First-principles data

monoclinic SnPt₃S₃Se₅ [Pm], (001)-plane biaxial strain: -1% by rev-vdW-DF2 -> cell volume per atom 21.3 Å³/atom
Al8P4As3Sb [P3m1] by MACE-MPA-0 (machine-learned potential) -> cell volume per atom 22.7 Å³/atom
rhombohedral TlGa₃Al₃Sb₇ [R3m] by DFT-PBEsol -> cell volume per atom 30.0 Å³/atom
Sr2Sc2O5 [P4/mmm] by DFT-PBEsol -> cell volume per atom 14.3 Å³/atom
tetragonal MgPt₄Zn₃ [I4/mmm], (100)-plane biaxial strain: -2.4% by SOGGA -> cell volume per atom 13.8 Å³/atom
orthorhombic NiSi₂P₃ [Imm2], +1.5% axial strain in the [001] direction by PET-MAD-S 1.6 (machine-learned potential) -> cell volume per atom 17.3 Å³/atom
trigonal NiRu₄Al₅ [P3m1] by DFT (r2SCAN) -> cell volume per atom 13.8 Å³/atom
orthorhombic Sn₂Si₄C₃Ge₃ [Pmm2] by DFT (r2SCAN) -> cell volume per atom 17.2 Å³/atom
rhombohedral Sn₆NO [R3̄] by DFT (r2SCAN) -> cell volume per atom 21.6 Å³/atom
orthorhombic Ag₂Al [Cmmm], +0.5% axial strain in the [010] direction by SevenNet-l3i5 (machine-learned potential) -> cell volume per atom 17.2 Å³/atom
trigonal Zr₃Se₂Te₄ [P3̄m1], (0001)-plane biaxial strain: -0.75% by rVV10 -> cell volume per atom 29.2 Å³/atom
monoclinic LaLuH₂O₂S₂ [Pm] by DFT-PBEsol -> cell volume per atom 16.0 Å³/atom
orthorhombic Ca₃SiO [Imma], +2% axial strain in the [100] direction by MACE-MPA-0+D3(BJ) (machine-learned potential) -> cell volume per atom 21.0 Å³/atom; vs observed: unstrained Ca3SiO (Pnma): volume 20.98 Å³/atom (diffraction)
HfSnO4 [P-4m2], at 9 GPa by MS2 -> cell volume per atom 10.7 Å³/atom
monoclinic tetrafluorosilane [C2/c] by rVV10 -> cell volume per atom 13.9 Å³/atom; vs observed: SiF4 (I-43m): volume 15.83 Å³/atom (diffraction)
RhNiZnGa [F-43m], +2.4% biaxial strain in the (110) plane by OFR2 -> cell volume per atom 12.8 Å³/atom